Calculated properties

With DFT-r2SCAN, we obtain for CsBaP in F4̄3m a cell volume per atom of 41.9 Å3/atom.
With DFT-r2SCAN, we obtain for Ga₅Al₅BiSb₇As₂ in P1 a cell volume per atom of 28.0 Å3/atom.
With r2SCAN+rVV10, we obtain for Sc₂O₂Se in P3̄m1 a cell volume per atom of 14.2 Å3/atom.
Calculations on Bi₂HgSe₂S₂ in R3̄m with r2SCAN+D4 yield a cell volume per atom of 26.0 Å3/atom.
Calculations on Cs₇Li₄TlTa₄O₁₆ in P1 with r2SCANh yield a cell volume per atom of 20.2 Å3/atom.
Calculations on LaCu2O4 in C2/m with r2SCAN+U yield a cell volume per atom of 13.2 Å3/atom.
With HSE06+D3, we obtain for InAlS2 in R3m a cell volume per atom of 22.9 Å3/atom.
Calculations on K₂LiAsO₄ in P2₁ with DFT-r2SCAN yield a cell volume per atom of 15.4 Å3/atom.
Calculations on NdTeF in P4/nmm with DFT-HSE06 yield a cell volume per atom of 22.3 Å3/atom.
Calculations on Cs4Rb4Au7Br in P-43m with DFT-r2SCAN yield a cell volume per atom of 37.4 Å3/atom.
Calculations on Li₇CN₂ in P4/mmm with DFT-r2SCAN yield a cell volume per atom of 16.8 Å3/atom.
Experimentally, BaTiOF4 (Pbcm) has a volume of 14.02 Å³/atom (diffraction). With r2SCANh, we obtain for BaTiOF₄ in C2/c a cell volume per atom of 14.6 Å3/atom.
Calculations on Zr2B2N in R-3m with DFT-PBEsol yield a cell volume per atom of 10.8 Å3/atom.
Calculations on Cd₂GeSiP₄ in I4̄ with DFT-HSE06 yield a cell volume per atom of 21.9 Å3/atom.
With DFT-r2SCAN, we obtain for Hf₄MoN₂ in I4/mmm a cell volume per atom of 15.1 Å3/atom.
With DFT-r2SCAN, we obtain for LiBaYMgCd2Sb4 in P21/m a cell volume per atom of 29.6 Å3/atom.
Calculations on Ni7O8 in C2/m with r2SCAN+U yield a cell volume per atom of 9.5 Å3/atom.
Experiment gives GeO2 (P42/mnm) a volume of 9.20 Å³/atom (diffraction). With DFT-r2SCAN, we obtain for GeO₂ (germanium dioxide) in Pbcn a cell volume per atom of 9.2 Å3/atom.
With DFT-r2SCAN, we obtain for Al₁₀Si₂P₇ in I4̄m2 a cell volume per atom of 20.4 Å3/atom.
With DFT-r2SCAN, we obtain for HfNb₃C₄ in P3̄m1 a cell volume per atom of 11.5 Å3/atom.
With r2SCAN+rVV10, we obtain for NaBeP in P4/nmm a cell volume per atom of 15.6 Å3/atom.
With DFT-r2SCAN, we obtain for CaAl₂N₂ in P6₃/mmc a cell volume per atom of 12.8 Å3/atom.
With DFT-HSE06, we obtain for ZnBe₄Te₅ in I4̄ a cell volume per atom of 23.5 Å3/atom.
With DFT-HSE06, we obtain for Cs₂TlSbTe₃ in P2₁3 a cell volume per atom of 46.2 Å3/atom.